{"formula": "Cs2TeCl", "sg": "C2/m, no. 12", "xc": "r²SCAN+rVV10", "ΔEf [eV per atom]": -1.6}
{"formula": "NbPt2", "sg": "Immm, no. 71", "xc": "r2SCAN", "calculated density [g cm⁻³]": 16.90, "ΔE vs. competing phases [meV/atom]": -47, "cohesive energy (E_coh) [eV per atom]": 6.70, "N(EF) [per eV per atom]": 0.53}
{"formula": "anti-La2O3-type Mg3Sb2", "case": "temperature: 300", "xc": "Boltzmann equation in PET-MAD, on a structure that the potential relaxed and DFT didn't", "fractional contribution of the wave-like channel to κph at T = 300 K from the BTE using a machine-learning potential (MLP) [%]": 10, "Γ_4ph/Γ_total of heat-carrying modes (300 K, BTE, ML potential) [%]": 13, "phonon MFP at 50% of cumulative κL at 300 K from the Boltzmann transport equation with an MLIP [nm]": 7.7}
{"formula": "Be2BrF3", "sg": "Ima2, no. 46", "xc": "HSE06", "theoretical minimum vertical gap between the valence and conduction bands [eV]": 6.89}
{"formula": "rhombohedral CuScO2", "xc": "r²SCAN with independent particles and HSE06's gap", "independent-particle electronic dielectric constant": 4.81, "Abbe number": 14.8, "polarization-dependent absorption edge shift [eV]": 0.00, "optical absorption coefficient α at 589 nm [per μm]": 0.00}
{"formula": "Li5Cu3Co2O10", "sg": "C2/m", "xc": "harmonic phonons (r²SCAN+U, with PBEsol+U's Born charges)", "softest zone-centre optic mode frequency (r²SCAN+U, negative when imaginary) [cm^-1]": 108, "ω_max(Γ) (r2SCAN+U, no LO-TO splitting) [cm^-1]": 630, "wavenumber of the softest cell-doubling mode from r²SCAN+U (negative when imaginary) [cm^-1]": 54, "imaginary soft-mode frequency from r2SCAN with a Hubbard U correction (most negative value, 0 if none) [cm^-1]": 0, "maximum phonon frequency (r2SCAN+U) [cm^-1]": 632, "⟨ωph⟩ (r2SCAN+U) [cm^-1]": 389}
{"formula": "ZrCuSb", "sg": "P6_3/mmc, no. 194", "xc": "r²SCAN, for the best-conducting or the mean polarisation", "lowest plasmon energy (best-conducting or mean polarization) [eV]": 16.38}
{"formula": "InSnF3", "sg": "P2_1/c, no. 14", "xc": "r²SCAN with independent particles and HSE06's gap", "independent-particle electronic dielectric constant": 4.06, "polarization-dependent absorption edge shift [eV]": 0.44, "theoretical maximum solar cell efficiency for a film 500 nm thick [%]": 6.5, "optical absorption coefficient α at 589 nm [per μm]": 0.00}
{"formula": "Al3AsSe3", "sg": "Amm2, no. 38", "xc": "r²SCAN+rVV10", "magnetic moment [μB/atom]": 0.0}
{"formula": "Mg(BF4)2", "sg": "P1, no. 1", "xc": "r²SCAN+rVV10", "min ω_opt(Γ) [cm^-1]": 114, "highest phonon frequency at Γ with the non-analytical term correction [cm^-1]": 1312}
{"formula": "Ru2Al2Ge", "sg": "P-3m1", "xc": "r2SCAN", "magnetic moment [μB/atom]": 0.0}
{"formula": "defect chalcopyrite HgGa2Se4", "sg": "I-4, no. 82", "xc": "r²SCAN+rVV10", "V/N [Å3/atom]": 26}
{"formula": "PbSnTe2", "sg": "R-3m, no. 166", "xc": "HSE06", "theoretical bandgap [eV]": 0.7}
{"formula": "KYO(CO3)", "sg": "P-6m2, no. 187", "xc": "r2SCAN", "ΔEf [eV per atom]": -2.5}
{"formula": "IrPS", "sg": "P2_13, no. 198", "case": "temperature: 300", "xc": "Boltzmann equation in r²SCAN", "isotropic average of the lattice thermal conductivity at 300 K at the r2SCAN level [W/(m K)]": 51.8}
{"formula": "Na2TiO3", "sg": "P-1, no. 2", "xc": "r2SCAN", "V/N [Å3/atom]": 11}
{"formula": "Mg2RuH4", "sg": "Cmcm, no. 63", "experiment": "volume = 10.00 Å³/atom (diffraction)", "xc": "r²SCAN+rVV10", "V/N [Å3/atom]": 10}
{"formula": "L12 ZrAl3", "sg": "Pm-3m, no. 221", "experiment": "ZrAl3 (I4/mmm): volume = 17.26 Å³/atom (diffraction)", "xc": "PBEsol", "V/N [Å3/atom]": 17}
{"formula": "Bi2MgO3(TeO3)", "sg": "R3", "xc": "r2SCAN", "ion-clamped dielectric constant": 4.38, "min ω_opt(Γ) [cm^-1]": 93, "highest phonon frequency at Γ with the non-analytical term correction [cm^-1]": 776}
{"formula": "Li2Tm3PS4", "sg": "P3m1, no. 156", "xc": "HSE06", "remark": "4f levels left out", "theoretical bandgap [eV]": 1.5}
{"formula": "Li12ScF15", "sg": "C2/m, no. 12", "case": "temperature: 300", "xc": "Boltzmann equation in r²SCAN", "isotropic average of the lattice thermal conductivity at 300 K at the r2SCAN level [W/(m K)]": 3.55, "worst-direction phonon thermal conductivity kph at 300 K (Boltzmann transport, r2SCAN) [W/(m K)]": 3.31, "ratio of κL in the most conductive direction to that in the least conductive at 300 K (Boltzmann transport, r²SCAN)": 1.19, "mean relative phonon linewidth at 300 K (r2SCAN) [%]": 5.5, "off-diagonal fraction κOD/κL at 300 K (BTE, r2SCAN) [%]": 32}
{"formula": "BaCu2SeS", "sg": "P4/nmm", "xc": "r²SCAN, quasi-harmonic to first order", "average linear CTE at 300 K (r2SCAN) [10⁻⁶/K]": 24.6, "r2SCAN-calculated mean Grüneisen constant at 300 K": 2.46, "isochoric temperature derivative of pressure at 300 K from r2SCAN [MPa/K]": 4.81}
{"formula": "ThZr(CN2)N2", "sg": "R3m, no. 160", "xc": "HSE06", "theoretical minimum vertical gap between the valence and conduction bands [eV]": 2.57}
{"formula": "Li17Nb3Rh2Te8", "sg": "P4/nmm", "case": "wavelength: 633, thickness: 10", "xc": "PBEsol", "mean absorption cross section per unit volume of a small sphere in water at wavelengths from 400 to 700 nm [μm² per μm³]": 9.7, "mean absorption cross section per unit volume of a small sphere in water at wavelengths from 700 to 1350 nm [μm² per μm³]": 8.2, "mean imaginary relative permittivity ε″ due to interband transitions in the 800–2500 nm range": 8.4}
{"formula": "Na7Ca5O4", "sg": "R-3m, no. 166", "xc": "r2SCAN", "V/N [Å3/atom]": 24}
{"formula": "GaAlHfS5", "sg": "P-3m1", "xc": "r²SCAN+rVV10", "electron density-of-states effective mass [m_0]": 1.79, "electron effective mass in the lightest direction [m_0]": 0.36, "CB to CB+1 separation ΔE at the CBM k-point [eV]": 0.17, "density of states effective mass of holes mdh [m_0]": 1.04, "minimum eigenvalue of the hole effective-mass tensor [m_0]": 0.36, "splitting between the top two valence bands at the VBM [eV]": 0.00}
{"formula": "Fe8N", "sg": "I4/mmm, no. 139", "experiment": "ordered moment = 2.8 μB (α'', powder, for Fe, 298 K, average over Fe sites, approximate, neutron diffraction), saturation magnetisation = 2.3 T (α'', bulk material)", "xc": "r2SCAN", "maximum atomic magnetic moment μ_max [μB]": 3.02, "net magnetization [T]": 2.43, "abs((N_↑ − N_↓)/(N_↑ + N_↓)) at EF [%]": 39, "magnetic energy difference ΔE = E_other − EFM (lowest-energy other order) [meV per magnetic atom]": 143}
{"formula": "YbInGa", "sg": "P6_3mc, no. 186", "xc": "r2SCAN", "ΔEf [eV per atom]": -0.6}
{"formula": "LiScSn2", "sg": "P4/mmm, no. 123", "case": "element: Sn", "xc": "r²SCAN, harmonic", "lowest Γ-point optical phonon frequency (r2SCAN, negative if imaginary) [cm^-1]": 90, "max. phonon frequency at q = 0 (r2SCAN, without NAC) [cm^-1]": 293, "minimum r2SCAN phonon frequency at cell-doubling zone-boundary points (negative if imaginary) [cm^-1]": 46, "r2SCAN most negative phonon frequency (0 if no imaginary modes) [cm^-1]": 0, "highest r2SCAN phonon frequency [cm^-1]": 306, "r²SCAN mean phonon frequency [cm^-1]": 158}
{"formula": "ZrP", "sg": "Fm-3m", "case": "at: L", "xc": "r²SCAN, harmonic", "lowest Γ-point optical phonon frequency (r2SCAN, negative if imaginary) [cm^-1]": 312, "max. phonon frequency at q = 0 (r2SCAN, without NAC) [cm^-1]": 312, "minimum r2SCAN phonon frequency at cell-doubling zone-boundary points (negative if imaginary) [cm^-1]": 68, "r2SCAN most negative phonon frequency (0 if no imaginary modes) [cm^-1]": 0, "highest r2SCAN phonon frequency [cm^-1]": 366, "r²SCAN mean phonon frequency [cm^-1]": 225}
{"formula": "ErGa4", "sg": "Imma, no. 74", "xc": "PBEsol, at 300 K with vibrations", "PBEsol volume at 300 K including vibrational effects [Å3/atom]": 18.25}
{"formula": "Na5YO4", "sg": "Immm", "xc": "r2SCAN", "V/N [Å3/atom]": 14}